Relaxed structures from a DFT study of interstitial N in ZrSiO4 (I41/amd)

They can include metastable forms and reference structures, such as a clean host or a free molecule. Learned potentials proposed many of the starting structures, and made any amorphous part.

A periodic cell (NO64Si16Zr16, charge +2, net moment 1 μB), relaxed in HSE06 with forces of up to 0.22 eV/Å left:
97
Lattice="6.6226 -6.6226 5.988 6.6226 6.6226 5.988 -6.6226 -6.6226 5.988" pbc="T T T"
O 0.366 0.363 1.296
O -1.178 -1.649 2.612
N 0.469 0.386 2.63
O 1.286 -1.915 2.652
Si 0.062 -1.541 3.678
Zr 3.311 1.607 3.689
O 3.285 -0.478 4.134
O 3.43 -2.915 4.207
O -0.007 -2.809 4.785
O -0.011 -0.435 4.895
Zr -0.012 -4.896 5.202
Si 3.354 -1.67 5.24
O -2.098 -4.962 5.641
O -4.522 -4.93 5.633
O 2.074 1.647 5.597
O 4.505 1.636 5.621
O 4.586 -5.17 5.657
O 2.121 -4.913 5.679
O 2.122 -1.695 6.325
O 4.551 -1.551 6.344
Zr 6.71 -1.573 6.581
Si 3.357 -5.074 6.682
Si -3.316 -4.99 6.721
Zr -0.027 -1.653 6.694
Si 3.281 1.682 6.684
Zr 6.664 4.888 6.726
O 0.014 -6.169 7.111
O -0.011 -3.735 7.134
O 6.39 -3.667 7.063
O 6.606 2.819 7.105
O 6.563 0.405 7.168
O 3.72 -3.727 7.673
O -3.292 -6.225 7.775
O -3.333 -3.789 7.817
O 3.281 0.476 7.791
O 3.297 2.884 7.767
O 3.272 -6.147 7.87
Zr -3.295 -8.329 8.204
Zr 3.355 -8.293 8.195
Si -0.012 -4.963 8.194
Si 5.313 -3.657 8.225
Zr 3.164 -1.51 8.212
Si 6.62 1.644 8.227
O -1.191 -8.26 8.603
O 1.253 -8.263 8.611
O 1.181 -1.623 8.642
O 7.809 -1.632 8.569
O 5.395 -2.054 8.74
O -1.236 -1.63 8.672
O 7.753 -5.205 9.171
O -1.221 -4.988 9.284
O 1.21 -4.911 9.275
O 7.836 1.648 9.303
O 5.397 1.671 9.29
O 5.26 -4.7 9.41
Si 0.03 -8.269 9.662
Si -0.027 -1.622 9.743
Zr 9.947 1.63 9.718
Zr 3.318 1.684 9.724
Si 6.732 -1.685 9.755
Zr 3.203 -5.056 9.865
O 3.353 -9.506 10.107
O 3.214 -2.888 10.067
O 9.905 -2.902 10.131
O 3.337 -0.454 10.114
O 9.905 -0.468 10.131
O 3.355 -7.091 10.162
O 0.03 -9.474 10.748
O 0.048 -7.041 10.744
O 6.581 -0.438 10.74
O -0.008 -2.87 10.782
O 6.8 -2.902 10.799
O 0.033 -0.426 10.849
Zr 0.037 -11.574 11.213
Si 3.356 -8.325 11.21
Zr 6.597 -4.976 11.25
Zr -0.055 -4.944 11.201
Si 3.322 -1.701 11.183
Si 9.943 -1.68 11.208
O 2.056 -5.021 11.683
O 4.49 -5.012 11.682
O 4.56 -1.737 12.23
O 2.117 -8.319 12.253
O 4.528 -8.322 12.322
O 2.127 -1.712 12.276
O 11.169 -1.661 12.276
O 8.74 -1.627 12.295
Zr 6.644 -1.643 12.704
Si 3.288 -5.01 12.761
O 6.627 -6.175 13.15
O 6.619 -3.75 13.131
O 3.286 -6.227 13.817
O 3.327 -3.795 13.822
Zr 3.323 -8.312 14.225
Si 6.625 -4.957 14.22
O 5.422 -4.97 15.309
O 7.848 -4.959 15.293

A periodic cell (NO64Si16Zr16, charge +1), relaxed in HSE06 with forces of up to 0.19 eV/Å left:
97
Lattice="6.6226 -6.6226 5.988 6.6226 6.6226 5.988 -6.6226 -6.6226 5.988" pbc="T T T"
O -1.219 -1.755 2.689
O 1.212 -1.667 2.671
Si 0.001 -1.666 3.757
Zr 3.389 1.664 3.771
O 3.333 -2.867 4.154
O 3.323 -0.433 4.163
O 0.028 -2.863 4.847
O 0.015 -0.411 4.788
Si 3.331 -1.653 5.236
Zr 0.018 -4.946 5.252
O 4.568 -4.961 5.643
O 2.129 -4.947 5.646
O -4.561 -4.991 5.675
O -2.105 -4.97 5.653
O 2.135 1.641 5.697
O 4.574 1.661 5.67
O 2.119 -1.652 6.32
O 4.559 -1.657 6.302
Si -3.317 -4.966 6.735
Si 3.34 -4.967 6.727
Zr 0.021 -1.639 6.739
Zr 6.643 -1.604 6.724
Zr 6.651 4.846 6.697
Si 3.356 1.645 6.752
O 0.026 -6.153 7.146
O 6.657 -3.754 7.093
O 6.662 2.836 7.144
O 0.027 -3.726 7.162
O 6.647 0.431 7.166
O 5.781 -6.487 7.256
N 6.96 -6.228 7.477
O -3.33 -6.172 7.827
O 3.293 -6.185 7.803
O 3.356 -3.755 7.807
O -3.289 -3.742 7.797
O 3.37 0.43 7.827
O 3.328 2.851 7.838
Zr -3.293 -8.278 8.228
Zr 3.313 -8.303 8.224
Si 0.039 -4.944 8.228
Zr 3.33 -1.658 8.232
Si 6.644 1.639 8.245
Si 6.75 -4.669 8.386
O -1.205 -8.235 8.639
O 1.229 -8.248 8.637
O 5.435 -1.657 8.642
O 7.851 -1.663 8.651
O -1.19 -1.617 8.658
O 1.238 -1.616 8.66
O -1.171 -4.955 9.308
O 1.249 -4.952 9.309
O 5.479 -4.852 9.334
O 5.431 1.67 9.315
O 7.857 1.662 9.314
O 7.936 -4.729 9.428
Si 0.014 -8.225 9.699
Zr 3.336 -4.968 9.727
Si 0.023 -1.607 9.737
Si 6.638 -1.624 9.735
Zr 3.352 1.648 9.726
Zr 9.931 1.654 9.716
O 3.351 -7.062 10.138
O 3.34 -2.876 10.138
O 9.961 -2.869 10.121
O 3.296 -9.504 10.163
O 3.324 -0.442 10.154
O 9.962 -0.439 10.163
O 0.015 -9.454 10.761
O 0.022 -7.033 10.798
O 0.033 -2.859 10.787
O 6.62 -2.827 10.825
O 0.017 -0.407 10.845
O 6.638 -0.403 10.799
Zr 0.017 -11.484 11.07
Si 3.329 -8.273 11.223
Zr 0.042 -4.967 11.212
Si 3.333 -1.666 11.222
Si 9.943 -1.677 11.219
Zr 6.66 -4.934 11.277
O 2.121 -4.973 11.639
O 4.554 -4.968 11.648
O 2.107 -8.262 12.296
O 4.548 -8.272 12.3
O 11.138 -1.793 12.299
O 2.122 -1.705 12.3
O 8.72 -1.658 12.287
O 4.542 -1.636 12.304
Si 3.335 -4.967 12.721
Zr 6.636 -1.623 12.711
O 6.647 -6.165 13.134
O 6.645 -3.727 13.131
O 3.326 -6.179 13.804
O 3.326 -3.751 13.798
Zr 3.339 -8.276 14.217
Si 6.645 -4.945 14.186
O 5.431 -4.932 15.265
O 7.853 -4.94 15.273

A periodic cell (NO64Si16Zr16, net moment 1 μB), relaxed in HSE06 with forces of up to 0.32 eV/Å left:
97
Lattice="6.6226 -6.6226 5.988 6.6226 6.6226 5.988 -6.6226 -6.6226 5.988" pbc="T T T"
N 0.422 0.332 1.497
O 1.257 -1.806 2.709
O -1.196 -1.672 2.67
Si 0.023 -1.668 3.745
Zr 3.358 1.675 3.766
O 3.332 -2.849 4.143
O 3.314 -0.418 4.166
O -0.027 -2.86 4.849
O 0.054 -0.418 4.788
Zr -0.013 -4.951 5.244
Si 3.327 -1.643 5.23
O 4.465 -4.839 5.568
O -4.558 -4.96 5.657
O -2.116 -4.975 5.659
O 2.066 -4.948 5.661
O 2.121 1.658 5.697
O 4.552 1.664 5.669
O 2.114 -1.66 6.309
O 4.547 -1.643 6.306
Si -3.336 -4.959 6.734
Si 3.304 -4.942 6.712
Zr 0.015 -1.648 6.726
Zr 6.637 -1.63 6.729
Zr 6.633 4.946 6.731
Si 3.341 1.658 6.754
O 5.826 -6.298 6.914
O 6.629 -3.762 7.125
O 6.623 2.857 7.137
O -0.001 -6.166 7.155
O -0.001 -3.736 7.162
O 6.635 0.437 7.163
O -3.343 -6.163 7.829
O 3.307 -6.173 7.78
O -3.297 -3.733 7.796
O 3.335 -3.746 7.811
O 3.341 0.437 7.824
O 3.314 2.865 7.839
Zr -3.314 -8.278 8.229
Zr 3.329 -8.283 8.218
Si 0.019 -4.953 8.232
Zr 3.328 -1.651 8.229
Si 6.619 1.66 8.233
Si 6.733 -4.8 8.345
O -1.207 -8.253 8.649
O 1.231 -8.26 8.646
O 1.239 -1.664 8.629
O 5.424 -1.654 8.646
O -1.193 -1.634 8.648
O 7.848 -1.656 8.656
O -1.19 -4.955 9.315
O 1.24 -4.958 9.302
O 5.464 -4.912 9.332
O 5.404 1.669 9.309
O 7.832 1.673 9.309
O 7.908 -4.725 9.429
Si 0.013 -8.253 9.716
Zr 3.334 -4.961 9.717
Si 0.033 -1.645 9.715
Si 6.631 -1.633 9.734
Zr 3.314 1.659 9.739
Zr 9.909 1.68 9.715
O 3.335 -7.051 10.133
O 3.34 -2.873 10.144
O 9.95 -2.857 10.125
O 3.318 -9.486 10.155
O 3.309 -0.442 10.15
O 9.958 -0.426 10.167
O 0.006 -9.477 10.786
O 0.018 -7.047 10.804
O 0.026 -2.865 10.788
O 6.604 -2.831 10.832
O 0.077 -0.416 10.767
O 6.626 -0.409 10.797
Zr -0.044 -11.55 11.141
Si 3.325 -8.262 11.22
Zr 0.025 -4.952 11.224
Si 3.324 -1.66 11.226
Si 9.934 -1.663 11.223
Zr 6.65 -4.937 11.262
O 2.113 -4.965 11.638
O 4.545 -4.974 11.645
O 2.103 -8.262 12.294
O 4.54 -8.248 12.299
O 11.127 -1.778 12.304
O 2.117 -1.699 12.305
O 4.538 -1.63 12.304
O 8.709 -1.647 12.29
Si 3.327 -4.968 12.717
Zr 6.625 -1.629 12.722
O 6.642 -6.174 13.138
O 6.628 -3.736 13.141
O 3.309 -6.18 13.8
O 3.338 -3.754 13.794
Zr 3.331 -8.268 14.22
Si 6.633 -4.956 14.205
O 5.414 -4.958 15.277
O 7.839 -4.942 15.287

A periodic cell (NO64Si16Zr16, charge -1), relaxed in HSE06 with forces of up to 0.36 eV/Å left:
97
Lattice="6.6226 -6.6226 5.988 6.6226 6.6226 5.988 -6.6226 -6.6226 5.988" pbc="T T T"
N 0.49 0.429 1.249
O 1.248 -1.753 2.696
O -1.2 -1.625 2.673
Si 0.022 -1.655 3.741
Zr 3.342 1.679 3.757
O 3.302 -2.823 4.125
O 3.315 -0.404 4.164
O -0.025 -2.858 4.835
O 0.059 -0.426 4.806
Zr 0 -4.961 5.231
Si 3.323 -1.633 5.225
O -4.471 -4.842 5.616
O 4.424 -4.734 5.562
O -2.067 -4.984 5.669
O 2.052 -4.948 5.666
O 2.117 1.671 5.694
O 4.545 1.665 5.666
O 2.113 -1.657 6.305
O 4.537 -1.631 6.306
Si -3.296 -4.936 6.728
Si 3.295 -4.923 6.714
Zr 0.018 -1.652 6.727
Zr 6.635 -1.654 6.728
Zr 6.614 5.036 6.735
O 5.7 -6.25 6.829
Si 3.336 1.665 6.753
O 6.626 2.875 7.143
O 0.01 -6.184 7.168
O 0 -3.748 7.162
O 6.592 -3.724 7.198
O 6.639 0.443 7.159
O -3.342 -6.153 7.809
O 3.259 -6.161 7.777
O -3.265 -3.726 7.808
O 3.326 -3.738 7.827
O 3.339 0.44 7.815
O 3.315 2.87 7.837
Zr -3.323 -8.269 8.222
Zr 3.328 -8.269 8.219
Si 0.019 -4.965 8.236
Zr 3.331 -1.644 8.232
Si 6.629 1.672 8.226
Si 6.721 -4.911 8.299
O 1.241 -1.699 8.62
O -1.195 -1.649 8.645
O -1.209 -8.274 8.664
O 1.227 -8.292 8.662
O 7.852 -1.65 8.664
O 5.418 -1.636 8.657
O -1.198 -4.969 9.312
O 1.236 -4.956 9.31
O 5.463 -4.991 9.326
O 5.412 1.665 9.304
O 7.843 1.674 9.304
O 7.892 -4.79 9.408
Si 0.01 -8.295 9.742
Zr 3.34 -4.96 9.714
Si 0.036 -1.679 9.707
Si 6.631 -1.642 9.737
Zr 3.303 1.678 9.741
Zr 9.943 1.697 9.725
O 3.359 -9.462 10.138
O 3.318 -7.04 10.141
O 3.355 -2.869 10.148
O 9.929 -2.854 10.126
O 3.303 -0.436 10.156
O 9.96 -0.423 10.18
O 0.111 -0.459 10.75
O 0.005 -9.499 10.827
O 0.019 -7.062 10.806
O 0.009 -2.888 10.781
O 6.601 -2.848 10.828
O 6.634 -0.423 10.804
Si 3.329 -8.255 11.22
Zr 0.024 -4.952 11.235
Si 3.325 -1.656 11.229
Si 9.922 -1.665 11.227
Zr -0.011 -11.656 11.326
Zr 6.649 -4.951 11.258
O 2.119 -4.956 11.642
O 4.547 -4.974 11.647
O 2.112 -8.271 12.298
O 4.544 -8.24 12.297
O 11.11 -1.801 12.306
O 2.127 -1.717 12.308
O 8.697 -1.65 12.295
O 4.543 -1.622 12.305
Si 3.331 -4.965 12.721
Zr 6.623 -1.649 12.74
O 6.651 -6.185 13.146
O 6.618 -3.755 13.162
O 3.306 -6.183 13.794
O 3.352 -3.749 13.794
Zr 3.328 -8.259 14.223
Si 6.632 -4.978 14.243
O 5.404 -5.012 15.291
O 7.858 -4.968 15.293

A periodic cell (NO64Si16Zr16, charge -2, net moment 1 μB), relaxed in HSE06 with forces of up to 0.13 eV/Å left:
97
Lattice="6.6226 -6.6226 5.988 6.6226 6.6226 5.988 -6.6226 -6.6226 5.988" pbc="T T T"
O 1.257 -1.683 2.724
O -1.168 -1.595 2.67
Si 0.019 -1.681 3.766
Zr 3.337 1.648 3.76
O 3.3 -2.849 4.142
O 3.329 -0.433 4.218
O -0.037 -2.897 4.838
O 0.03 -0.477 4.852
Zr -0.121 -4.984 5.285
Si 3.32 -1.668 5.254
O -4.542 -4.608 5.433
O 4.404 -4.813 5.549
O -2.253 -5.093 5.708
O 2.01 -4.972 5.683
O 2.108 1.653 5.7
O 4.545 1.665 5.683
O 2.101 -1.691 6.326
O 4.536 -1.667 6.33
Si 3.272 -4.95 6.709
Zr 0.004 -1.656 6.747
Zr 6.636 -1.668 6.739
Si -3.635 -5.111 6.768
Si 3.33 1.654 6.756
Zr 6.739 5.231 6.78
O 5.882 -6.091 7.021
O -0.013 -6.187 7.2
N -5.186 -6.027 7.209
O -0.051 -3.755 7.168
O 6.659 -3.742 7.16
O 6.622 0.46 7.172
O 6.625 2.913 7.175
O 3.267 -6.173 7.789
O -3.439 -3.817 7.825
O 3.332 -3.748 7.806
O 3.33 0.422 7.813
O 3.328 2.878 7.818
O -3.023 -6.211 7.935
Si 6.767 -5.113 8.123
Zr 3.372 -8.266 8.211
Zr 3.327 -1.653 8.242
Si 6.61 1.694 8.239
Zr -3.27 -8.267 8.252
Si 0.01 -4.956 8.265
O 1.225 -1.67 8.642
O -1.181 -8.29 8.658
O 1.253 -8.275 8.669
O -1.205 -1.649 8.678
O 5.422 -1.631 8.663
O 7.853 -1.635 8.655
O 5.5 -5.018 9.296
O 1.255 -4.932 9.305
O 5.397 1.663 9.338
O 7.819 1.668 9.32
O -1.168 -4.892 9.375
O 7.844 -4.932 9.427
Si 0.029 -8.244 9.737
Zr 3.392 -4.973 9.697
Si 0.027 -1.639 9.742
Si 6.64 -1.643 9.735
Zr 9.889 1.661 9.717
Zr 3.284 1.691 9.757
O 3.432 -9.432 10.093
O 3.388 -2.884 10.128
O 9.959 -2.867 10.147
O 3.341 -7.035 10.161
O 3.262 -0.464 10.169
O 9.948 -0.439 10.156
O -0.035 -9.458 10.808
O 0.024 -7.029 10.81
O 0.05 -2.816 10.839
O 6.642 -2.848 10.813
O 0.084 -0.385 10.777
O 6.635 -0.43 10.817
Zr -0.051 -11.547 11.222
Si 3.337 -8.271 11.217
Zr 6.644 -4.964 11.18
Si 3.358 -1.691 11.23
Si 9.972 -1.656 11.232
Zr 0.029 -4.895 11.269
O 2.12 -4.956 11.645
O 4.544 -4.974 11.636
O 2.104 -8.286 12.274
O 4.529 -8.3 12.324
O 2.178 -1.804 12.325
O 4.584 -1.665 12.291
O 8.741 -1.662 12.298
O 11.178 -1.677 12.305
Si 3.331 -4.985 12.721
Zr 6.652 -1.661 12.735
O 6.595 -6.198 13.138
O 6.609 -3.746 13.13
O 3.305 -6.217 13.782
O 3.356 -3.78 13.812
Zr 3.314 -8.34 14.215
Si 6.602 -4.969 14.198
O 7.834 -4.971 15.226
O 5.397 -4.967 15.287

A periodic cell (NO64Si16Zr16, charge -3), relaxed in HSE06 with forces of up to 0.13 eV/Å left:
97
Lattice="6.6226 -6.6226 5.988 6.6226 6.6226 5.988 -6.6226 -6.6226 5.988" pbc="T T T"
O -1.266 -1.621 2.627
O 1.177 -1.612 2.614
Si -0.042 -1.606 3.694
Zr 3.309 1.681 3.682
O 3.253 -2.839 4.125
O 3.268 -0.41 4.114
O -0.015 -2.815 4.778
O -0.033 -0.396 4.767
Zr -0.192 -4.93 5.159
Si 3.272 -1.622 5.193
N -2.216 -4.794 5.472
O 2.069 -4.977 5.619
O 4.493 -4.911 5.609
O 2.078 1.688 5.611
O 4.508 1.675 5.597
O -4.661 -4.925 5.674
O 2.061 -1.624 6.274
O 4.485 -1.61 6.263
Zr 6.593 -1.619 6.639
Si -3.351 -4.912 6.66
Si 3.277 -4.922 6.688
Zr -0.013 -1.737 6.721
Si 3.299 1.685 6.684
Zr 6.562 5.028 6.698
O -0.496 -6.066 6.829
O 6.553 -6.145 7.121
O 6.565 -3.706 7.117
O 6.626 0.477 7.096
O 6.604 2.923 7.09
O 0.068 -3.811 7.168
O 3.285 0.452 7.732
O 3.349 2.912 7.729
O -3.359 -6.142 7.76
O 3.308 -6.119 7.787
O -3.354 -3.724 7.806
O 3.294 -3.691 7.751
Zr 3.167 -8.253 8.207
Zr -3.315 -8.238 8.182
Si 0.042 -5.215 8.187
Si 6.583 -4.927 8.189
Zr 3.29 -1.605 8.195
Si 6.619 1.698 8.153
O 0.69 -6.823 8.487
O 1.228 -8.945 8.616
O -1.265 -8.292 8.638
O -1.25 -1.657 8.613
O 1.188 -1.631 8.636
O 5.379 -1.623 8.595
O 7.821 -1.649 8.589
O 7.814 -4.943 9.248
O 5.375 1.682 9.171
O 7.836 1.715 9.214
O -1.214 -5.033 9.276
O 5.371 -4.919 9.269
O 1.2 -4.686 9.335
Si 0.121 -8.126 9.568
Zr 3.246 -4.909 9.687
Si -0.04 -1.612 9.697
Si 6.603 -1.647 9.671
Zr 3.299 1.725 9.719
Zr 9.875 1.692 9.704
O 3.299 -9.408 10.078
O 3.215 -7.013 10.119
O 3.313 -2.834 10.117
O 9.897 -2.838 10.134
O 3.259 -0.423 10.09
O 9.909 -0.413 10.096
O 6.605 -2.865 10.729
O 6.631 -0.416 10.698
O -0.032 -9.382 10.768
O 0.028 -7.036 10.834
O -0.086 -2.799 10.796
O -0.063 -0.385 10.758
Zr -0.039 -11.479 11.148
Si 3.302 -8.238 11.185
Zr -0.015 -4.915 11.157
Zr 6.587 -4.932 11.192
Si 3.283 -1.614 11.187
Si 9.891 -1.608 11.193
O 4.477 -4.968 11.59
O 2.064 -4.916 11.631
O 2.055 -1.616 12.249
O 2.101 -8.27 12.274
O 4.516 -8.238 12.26
O 4.488 -1.639 12.268
O 8.667 -1.564 12.263
O 11.093 -1.595 12.272
Si 3.288 -4.936 12.688
Zr 6.603 -1.506 12.777
O 6.497 -3.784 13.026
O 6.595 -6.203 13.117
O 3.286 -6.157 13.756
O 3.287 -3.716 13.755
Zr 3.274 -8.258 14.179
Si 6.578 -4.948 14.157
O 5.352 -4.918 15.237
O 7.78 -4.982 15.255

A periodic cell (NO64Si16Zr16, charge +1, net moment 2 μB), relaxed in HSE06 with forces of up to 0.33 eV/Å left:
97
Lattice="6.6226 -6.6226 5.988 6.6226 6.6226 5.988 -6.6226 -6.6226 5.988" pbc="T T T"
O 1.217 -1.696 2.647
O -1.202 -1.77 2.676
Si 0.015 -1.666 3.745
Zr 3.383 1.669 3.764
O 3.322 -2.853 4.147
O 3.322 -0.425 4.161
O 0.035 -2.86 4.844
O 0.025 -0.409 4.775
Si 3.329 -1.645 5.236
Zr 0.018 -4.946 5.253
O 4.542 -4.883 5.624
O -4.535 -4.956 5.66
O -2.091 -4.964 5.66
O 2.112 -4.948 5.656
O 2.136 1.648 5.692
O 4.573 1.659 5.671
O 2.12 -1.643 6.321
O 4.557 -1.648 6.301
Si -3.307 -4.955 6.735
Si 3.332 -4.942 6.724
Zr 0.026 -1.65 6.734
Zr 6.644 -1.608 6.72
Zr 6.645 4.755 6.715
Si 3.354 1.65 6.752
O 5.732 -6.446 7.118
O 6.645 -3.694 7.122
O 6.662 2.796 7.143
O 0.022 -6.162 7.15
O 0.026 -3.734 7.167
O 6.646 0.414 7.165
N 6.882 -6.12 7.398
O -3.337 -6.166 7.821
O 3.327 -6.171 7.794
O -3.283 -3.736 7.803
O 3.339 -3.742 7.818
O 3.363 0.435 7.827
O 3.33 2.857 7.837
Zr -3.297 -8.273 8.233
Zr 3.327 -8.296 8.229
Si 0.036 -4.954 8.229
Zr 3.334 -1.649 8.235
Si 6.647 1.606 8.256
Si 6.729 -4.621 8.402
O -1.2 -8.253 8.639
O 1.236 -8.259 8.636
O 5.432 -1.654 8.656
O 7.856 -1.657 8.661
O -1.188 -1.633 8.661
O 1.24 -1.631 8.659
O -1.175 -4.968 9.31
O 1.249 -4.97 9.308
O 5.462 -4.835 9.339
O 7.86 1.646 9.316
O 5.431 1.655 9.316
O 7.93 -4.744 9.413
Si 0.02 -8.257 9.699
Zr 3.333 -4.96 9.728
Si 0.028 -1.628 9.738
Si 6.641 -1.624 9.741
Zr 3.349 1.658 9.735
Zr 9.94 1.668 9.729
O 3.358 -7.057 10.134
O 9.96 -2.867 10.128
O 3.309 -9.492 10.159
O 3.326 -2.871 10.152
O 3.319 -0.435 10.157
O 9.979 -0.432 10.174
O 0.026 -9.478 10.767
O 0.023 -7.055 10.789
O 0.036 -2.887 10.786
O 6.629 -2.834 10.829
O 0.028 -0.435 10.845
O 6.639 -0.408 10.809
Zr 0.025 -11.519 11.11
Si 3.337 -8.266 11.225
Zr 0.039 -4.998 11.204
Si 3.324 -1.654 11.227
Si 9.95 -1.673 11.223
Zr 6.659 -4.944 11.281
O 2.12 -4.977 11.642
O 4.552 -4.969 11.653
O 2.115 -8.253 12.296
O 4.554 -8.264 12.302
O 11.158 -1.803 12.296
O 2.1 -1.677 12.3
O 8.734 -1.65 12.299
O 4.532 -1.636 12.31
Si 3.335 -4.968 12.726
Zr 6.639 -1.626 12.712
O 6.649 -6.173 13.137
O 6.646 -3.737 13.141
O 3.331 -6.177 13.811
O 3.325 -3.748 13.797
Zr 3.34 -8.269 14.224
Si 6.647 -4.957 14.201
O 5.435 -4.953 15.279
O 7.855 -4.957 15.287

A periodic cell (NO64Si16Zr16, charge +1), relaxed in HSE06 with forces of up to 0.21 eV/Å left:
97
Lattice="6.6226 -6.6226 5.988 6.6226 6.6226 5.988 -6.6226 -6.6226 5.988" pbc="T T T"
O -1.208 -1.744 2.677
O 1.219 -1.679 2.663
Si 0.008 -1.664 3.751
Zr 3.384 1.665 3.765
O 3.334 -2.868 4.154
O 3.323 -0.433 4.161
O 0.026 -2.858 4.844
O 0.021 -0.408 4.78
Si 3.331 -1.653 5.235
Zr 0.017 -4.947 5.257
O 2.123 -4.95 5.647
O 4.568 -4.949 5.642
O -4.56 -4.985 5.673
O -2.102 -4.969 5.656
O 2.135 1.643 5.694
O 4.57 1.659 5.669
O 4.558 -1.655 6.302
O 2.121 -1.649 6.319
Si -3.316 -4.965 6.735
Si 3.337 -4.963 6.725
Zr 0.023 -1.644 6.74
Zr 6.644 -1.602 6.722
Zr 6.657 4.813 6.702
Si 3.354 1.645 6.752
O 0.022 -6.155 7.15
O 6.653 -3.735 7.097
O 6.66 2.822 7.142
O 5.77 -6.488 7.203
O 0.026 -3.727 7.164
O 6.646 0.431 7.166
N 6.929 -6.198 7.482
O -3.332 -6.172 7.823
O 3.297 -6.183 7.8
O 3.35 -3.753 7.807
O -3.291 -3.741 7.797
O 3.368 0.43 7.827
O 3.326 2.849 7.84
Zr -3.291 -8.278 8.229
Zr 3.32 -8.301 8.223
Si 0.035 -4.945 8.23
Zr 3.332 -1.659 8.234
Si 6.645 1.634 8.249
Si 6.734 -4.648 8.392
O -1.202 -8.238 8.639
O 1.233 -8.247 8.636
O 5.435 -1.658 8.646
O 7.853 -1.66 8.653
O -1.188 -1.619 8.66
O 1.24 -1.619 8.658
O -1.177 -4.955 9.309
O 1.247 -4.955 9.309
O 5.463 -4.844 9.334
O 5.43 1.667 9.318
O 7.858 1.66 9.318
O 7.927 -4.736 9.424
Si 0.017 -8.226 9.699
Zr 3.329 -4.967 9.727
Si 0.027 -1.612 9.736
Si 6.64 -1.623 9.735
Zr 3.351 1.649 9.73
Zr 9.934 1.655 9.723
O 3.353 -7.062 10.138
O 3.336 -2.874 10.144
O 9.956 -2.87 10.123
O 3.302 -9.502 10.161
O 3.324 -0.441 10.155
O 9.971 -0.439 10.168
O 0.021 -9.455 10.759
O 0.022 -7.037 10.8
O 0.037 -2.862 10.786
O 6.624 -2.83 10.824
O 0.027 -0.411 10.845
O 6.638 -0.403 10.8
Zr 0.018 -11.486 11.076
Si 3.333 -8.273 11.224
Zr 0.038 -4.968 11.209
Si 3.333 -1.663 11.225
Si 9.948 -1.679 11.222
Zr 6.658 -4.938 11.277
O 2.121 -4.975 11.642
O 4.552 -4.971 11.651
O 2.11 -8.26 12.296
O 4.55 -8.27 12.301
O 11.145 -1.806 12.299
O 2.12 -1.695 12.302
O 8.724 -1.654 12.29
O 4.544 -1.638 12.305
Si 3.335 -4.969 12.724
Zr 6.639 -1.62 12.71
O 6.648 -6.168 13.133
O 6.644 -3.728 13.133
O 3.325 -6.18 13.809
O 3.328 -3.752 13.8
Zr 3.34 -8.277 14.222
Si 6.645 -4.948 14.187
O 5.433 -4.939 15.267
O 7.852 -4.943 15.275

A periodic cell (NO64Si16Zr16, charge +5), relaxed in DD-RSH-CAM with forces of up to 0.13 eV/Å left:
97
Lattice="6.6226 -6.6226 5.988 6.6226 6.6226 5.988 -6.6226 -6.6226 5.988" pbc="T T T"
O 0.278 0.253 1.376
N 0.894 0.198 2.398
O -1.168 -1.703 2.577
O 1.168 -1.02 2.812
O 1.22 1.135 3.038
Zr 3.5 1.638 3.723
Si -0.248 -1.588 3.854
O 3.328 -2.841 4.149
O 3.413 -0.443 4.142
O 0.046 -2.827 4.771
O -0.225 -0.368 4.858
Zr -0.012 -4.972 5.216
Si 3.345 -1.637 5.243
O 4.59 -5.144 5.639
O -2.117 -4.952 5.629
O 2.085 1.628 5.55
O 4.535 1.677 5.644
O -4.565 -4.98 5.689
O 2.142 -4.928 5.683
O 2.103 -1.627 6.309
O 4.536 -1.601 6.351
Zr 6.704 -1.587 6.595
Zr 6.544 4.751 6.556
Si 3.377 -5.086 6.685
Si -3.312 -4.988 6.72
Si 3.267 1.675 6.672
Zr -0.034 -1.65 6.766
O 0.026 -6.164 7.1
O 0.016 -3.742 7.126
O 6.396 -3.703 7.057
O 6.677 2.823 7.149
O 6.567 0.412 7.156
O 3.736 -3.772 7.715
O -3.259 -6.226 7.773
O -3.33 -3.818 7.845
O 3.28 0.478 7.787
O 3.273 2.873 7.754
O 3.324 -6.175 7.851
Zr -3.107 -8.312 8.215
Zr 3.29 -8.312 8.188
Si 0.055 -4.96 8.181
Si 5.325 -3.683 8.221
Zr 3.162 -1.503 8.221
Si 6.616 1.612 8.241
O -1.134 -8.254 8.591
O 1.255 -8.245 8.6
O -1.231 -1.629 8.643
O 1.168 -1.623 8.634
O 7.789 -1.649 8.572
O 5.395 -2.093 8.742
O -1.136 -4.996 9.29
O 1.257 -4.941 9.264
O 7.812 1.628 9.326
O 5.397 1.655 9.291
O 5.365 -4.746 9.395
Si 0.068 -8.249 9.667
Si 6.712 -1.715 9.747
Si -0.038 -1.616 9.715
Zr 9.919 1.629 9.725
Zr 3.317 1.669 9.724
Zr 3.237 -5.061 9.862
O 3.333 -9.507 10.109
O 3.202 -2.893 10.112
O 9.917 -2.892 10.118
O 3.291 -0.472 10.136
O 9.894 -0.471 10.117
O 3.372 -7.106 10.165
O 0.043 -9.449 10.737
O -0.035 -2.89 10.737
O 6.567 -0.478 10.745
O 0.058 -7.049 10.75
O 6.794 -2.916 10.805
O -0.004 -0.457 10.848
Zr 0.012 -11.501 11.122
Si 3.338 -8.332 11.216
Zr 0.002 -5.003 11.201
Si 3.264 -1.703 11.221
Si 9.913 -1.675 11.183
Zr 6.526 -4.924 11.369
O 2.064 -5.028 11.676
O 4.466 -4.959 11.709
O 11.137 -1.68 12.249
O 4.526 -8.355 12.307
O 2.117 -8.313 12.266
O 4.526 -1.734 12.256
O 8.731 -1.634 12.279
O 2.078 -1.7 12.355
Zr 6.665 -1.63 12.678
Si 3.259 -4.982 12.778
O 6.609 -3.743 13.149
O 6.619 -6.155 13.164
O 3.285 -6.195 13.825
O 3.255 -3.763 13.835
Zr 3.305 -8.302 14.212
Si 6.62 -4.946 14.231
O 5.416 -4.924 15.3
O 7.83 -4.949 15.298
